{"formula": "MnRuP2", "sg": "P21/m", "xc": "DFT (r2SCAN)", "calculated bandgap energy [eV]": 0.00}
{"formula": "Al2InGa3As6", "sg": "P31m", "case": "biaxially strained by -0.8% in the (0001) plane", "xc": "HSE06@PBE", "calculated direct band gap [eV]": 1.252}
{"formula": "ZrVN2", "sg": "P4/mmm", "xc": "LAK", "remark": "not the ground state", "DOS near EF (about ±0.2 eV) [states/eV per atom]": 0.348, "Fermi velocity averaged over the Fermi surface [10⁵ m/s]": 4.444, "DOS spin polarization near EF [%]": 47.71, "maximum local spin moment [Bohr magnetons]": 1.923}
{"formula": "ilmenite-type lithium tantalate", "xc": "GW (G₀W₀@PBEsol)", "calculated bandgap energy [eV]": 6.41, "expt.": "LiTaO3 (R3c): band gap = 4.7 eV"}
{"formula": "hexagonal cupric sulfide", "case": "at 2.5 GPa", "xc": "DFT (PBEsol)", "V/N [Å^3/atom]": 16.0, "expt.": "CuS (P63/mmc) at ambient pressure: volume = 17.04 Å³/atom (diffraction)"}
{"formula": "Pt3Cd3Sn2", "sg": "Pmm2", "xc": "revPBE", "remark": "doubtful: it includes the strain energy of another functional's geometry", "formation energy per atom [eV/atom]": -0.15}
{"formula": "Ge5SnSiC5", "sg": "Pm", "case": "+1% uniaxial deformation along [010], cell otherwise fixed", "xc": "MACE-MPA-0 (machine-learned potential)", "E_strained − E_unstrained [meV atom⁻¹]": 0.767, "longitudinal stress in uniaxial tension (+) or compression (−) [GPa]": 1.663}
{"formula": "Al3NP2", "sg": "P3m1", "xc": "PET-MAD-S 1.6 (machine-learned potential)", "G_VRH [GPa]": 54.56, "Hill Young's modulus EH [GPa]": 137.9, "elastic stiffness c11 [GPa]": 157.1, "elastic stiffness c12 [GPa]": 54.33, "elastic stiffness c13 [GPa]": 56.06, "elastic stiffness c33 [GPa]": 242.6}
{"formula": "Nb2Se3Te", "sg": "P-6m2", "case": "P3m1 order with 15% unlike pairs", "xc": "DFT (PBE)", "remark": "doubtful", "DOS near EF (about ±0.4 eV) [states/eV per atom]": 0.731}
{"formula": "zirconium molybdate", "case": "nanosheet, +1% equibiaxial in-plane strain", "xc": "DFT-LDA", "remark": "doubtful", "hole effective mass (harmonic mean over directions) [mₑ]": 5.438}
{"formula": "GeSSe", "case": "nanosheet", "xc": "DFT (PBEsol)", "remark": "doubtful: the smearing may have much effect on the result", "average in-plane Young's modulus of the sheet [N/m]": 32.83}
{"formula": "BaPbOS", "sg": "R3m", "xc": "DFT (PBE)", "remark": "doubtful: the cell is unstable against strain in DFT", "elastic stiffness c11 [GPa]": 55.92, "elastic stiffness c12 [GPa]": 63.46, "elastic stiffness c13 [GPa]": 31.64, "elastic stiffness c33 [GPa]": 71.43, "elastic stiffness c44 [GPa]": 15.18, "G_VRH [GPa]": 12.89}